{"compound": "trigonal Fe-Pt compound Fe2Pt", "space_group": "P-3m1, no. 164", "method": "PBEsol", "ΔE_f [eV/atom]": 0.03}
{"compound": "roquesite (CuInS2)", "system": "-3% (100) biaxial strain, out-of-plane dimension fixed", "method": "PBE", "⟨d_NN⟩ [Å]": 2.327, "shortest In–neighbor distance in the first coordination shell [Å]": 2.475, "longest center-to-vertex distance in the In coordination polyhedron [Å]": 2.478}
{"compound": "cubic cesium silver manganese fluoride Cs2AgMnF6", "space_group": "Fm-3m, no. 225", "method": "RPBE", "remark": "doubtful: it includes the strain energy of another functional's geometry", "ΔE_f [eV/atom]": -2.18}
{"compound": "orthorhombic potassium tantalum niobium oxide K3TaNb2O9", "space_group": "Cmmm, no. 65", "system": "+0.5% [010] uniaxial strain", "method": "PET-OMat-S+D3(BJ) (machine-learned potential)", "average volume per atom [Å^3/atom]": 13.1}
{"compound": "Ga4P2AsSb", "space_group": "Cm", "method": "PET-MAD-S 1.6 (machine-learned potential)", "K_0 [GPa]": 65}
{"compound": "GaAlO3", "space_group": "Cm", "system": "-1% biaxial strain in the (001) plane", "method": "SevenNet-0+D3(BJ) (machine-learned potential)", "E_strain [meV/atom]": 2.040, "average in-plane stress (σ_xx + σ_yy)/2 (tensile > 0) [GPa]": -3.258}
{"compound": "GaIn3P2Sb2", "space_group": "R3m", "method": "SevenNet-l3i5 (machine-learned potential)", "elastic stiffness c44 [GPa]": 17.05, "Poisson's ratio ν_H in the Hill approximation": 0.307, "Vickers hardness predicted by an empirical model [GPa]": 2.786, "speed of sound (longitudinal, polycrystalline) [km s⁻¹]": 3.634, "S-wave velocity of the polycrystalline material [km s⁻¹]": 1.919, "Debye temperature from elastic wave velocities [K]": 206.0}
{"compound": "orthorhombic Ga3AlP2As2", "space_group": "Pmm2, no. 25", "system": "+1% [001] uniaxial strain", "method": "PET-OMat-S (machine-learned potential)", "E_strain [meV/atom]": 0.574, "uniaxial stress σ (positive in tension) [GPa]": 0.821}
{"compound": "wurtzite ZnSe", "space_group": "P6_3mc, no. 186", "method": "SevenNet-0 (machine-learned potential)", "elastic stiffness c44 [GPa]": 19.77, "Poisson's ratio ν_H in the Hill approximation": 0.326, "speed of sound (longitudinal, polycrystalline) [km s⁻¹]": 4.166, "S-wave velocity of the polycrystalline material [km s⁻¹]": 2.116, "Debye temperature from elastic wave velocities [K]": 245.9, "measured": "ZnSe (F-43m): longitudinal speed of sound = 4.27 km/s (298 K), transverse speed of sound = 2.46 km/s, Debye temperature = 273 K; ZnSe (sphalerite, F-43m): Poisson's ratio = 0.28 (CVD material)"}
{"compound": "rhombohedral potassium niobium vanadium selenide K6NbVSe8", "space_group": "R3, no. 146", "method": "PET-MAD-S 1.6 (machine-learned potential)", "average volume per atom [Å^3/atom]": 31.9}
{"compound": "rhombohedral ordered Al0.75Ga0.25H3", "space_group": "R-3m, no. 166", "method": "r2SCAN", "ΔE_f [eV/atom]": 0.02}
{"compound": "orthorhombic HgO", "method": "PBE+D3", "average volume per atom [Å^3/atom]": 17.8, "measured": "volume = 16.07 Å³/atom (diffraction)"}
{"compound": "tetragonal ordered Hf0.75Zr0.25Se2", "space_group": "P-4m2, no. 115", "method": "LAK", "remark": "doubtful", "directionally averaged hole effective mass (harmonic mean) [mₑ]": 0.330}
{"compound": "orthorhombic CdBe4SSe4", "space_group": "Imm2, no. 44", "method": "PET-MAD-S 1.6 (machine-learned potential)", "ΔE_f [eV/atom]": -0.90}
{"compound": "Ge4SnSe5", "space_group": "R-3m", "method": "PBE", "ΔE_f [eV/atom]": -0.25}
{"compound": "hexagonal potassium barium ruthenium oxide KBa3Ru2O9", "space_group": "P6_3/mmc, no. 194", "method": "PBE", "elastic stiffness c44 [GPa]": 26.70, "largest atomic spin magnetic moment [μB]": 1.095, "Poisson's ratio ν_H in the Hill approximation": 0.251, "speed of sound (longitudinal, polycrystalline) [km s⁻¹]": 4.048, "S-wave velocity of the polycrystalline material [km s⁻¹]": 2.336, "Debye temperature from elastic wave velocities [K]": 300.1}
{"compound": "orthorhombic zirconium molybdenum ruthenium silicide Zr2MoRu3Si3", "space_group": "Amm2, no. 38", "method": "PBEsol", "average volume per atom [Å^3/atom]": 15.0}
{"compound": "tetragonal ordered CdTe0.5Se0.5", "space_group": "P-4m2, no. 115", "system": "-1.2% (110) biaxial strain", "method": "Stillinger-Weber (force field)", "E_strain [meV/atom]": 2.156, "average in-plane stress (σ_xx + σ_yy)/2 (tensile > 0) [GPa]": -0.945}
{"compound": "tetragonal cesium lithium indium chloride Cs2LiInCl6", "space_group": "P4/mmm, no. 123", "method": "PET-OMat-S (machine-learned potential)", "K_0 [GPa]": 16}
{"compound": "rhombohedral ordered AlP0.5Sb0.5", "space_group": "R3m, no. 160", "system": "-0.5% (10-10) biaxial strain", "method": "PBEsol", "average volume per atom [Å^3/atom]": 24.5}
{"compound": "orthorhombic Mg-Sc-Ta compound Mg2ScTa", "space_group": "Pmm2, no. 25", "system": "+2.4% (001) biaxial strain, out-of-plane dimension fixed", "method": "r2SCAN", "density of states N(E) averaged over approximately E_F ± 0.2 eV [states/eV per atom]": 0.923}
{"compound": "Co3PdSi4", "space_group": "R3", "system": "+1% biaxial strain in the (10-10) plane", "method": "PET-OMat-S (machine-learned potential)", "E_strain [meV/atom]": 2.238, "average in-plane stress (σ_xx + σ_yy)/2 (tensile > 0) [GPa]": 3.106}
{"compound": "monoclinic ordered RuGe0.5Si0.5", "space_group": "P2_1, no. 4", "system": "-2.25% [010] uniaxial strain", "method": "GW (G0W0 from PBE)", "remark": "doubtful: the gap is so narrow that the bands may be crossed or inverted", "computed E_gap [eV]": 0.14, "measured": "unstrained RuGe0.5Si0.5 (alloy, P213): band gap = 0.2 eV (electrical transport)"}
{"compound": "anti-Ruddlesden–Popper Ca4As2O", "space_group": "I4/mmm, no. 139", "method": "PBE", "electron band mass [mₑ]": 0.27}
{"compound": "tetragonal PbTiO3", "system": "-1.5% [110] uniaxial strain", "method": "GLLB-SC", "computed E_gap [eV]": 3.42}
{"compound": "AlB3N4", "space_group": "Imm2", "system": "at 3 GPa", "method": "GFN1-xTB (tight binding)", "computed E_gap [eV]": 1.06}
{"compound": "orthorhombic Ag-Sn compound Ag3Sn4", "space_group": "Amm2, no. 38", "system": "at the lattice parameters of Ag3In4", "method": "r2SCAN", "density of states N(E) averaged over approximately E_F ± 0.2 eV [states/eV per atom]": 0.408}
{"compound": "tetragonal ruthenium hafnium zirconium silicide Ru4HfZrSi4", "space_group": "P4/mmm, no. 123", "method": "PBEsol", "density of states N(E) averaged over approximately E_F ± 0.2 eV [states/eV per atom]": 0.424}
{"compound": "trigonal ordered Hg0.25Zn0.75S", "space_group": "P3m1, no. 156", "system": "shear strain of +3.38% between the [1-100] and [11-20] directions", "method": "Stillinger-Weber (force field)", "E_strain [meV/atom]": 2.070, "shearing stress (τ) [GPa]": 0.904}
{"compound": "hexagonal MoSeTe", "space_group": "P6_3mc, no. 186", "system": "+1.5% (0001) biaxial strain", "method": "GW (G0W0 from PBE)", "computed E_gap [eV]": 0.91}
{"compound": "monoclinic titanium tin sulfide TiSnS4", "space_group": "P2/m, no. 10", "system": "pressurized to 4 GPa", "method": "PBE+D3(BJ)", "density of states N(E) averaged over approximately E_F ± 0.2 eV [states/eV per atom]": 0.160}
{"compound": "low quartz (SiO2)", "method": "PBEsol", "computed E_gap [eV]": 6.10, "measured": "band gap = 9.0 eV (quartz, approximate)"}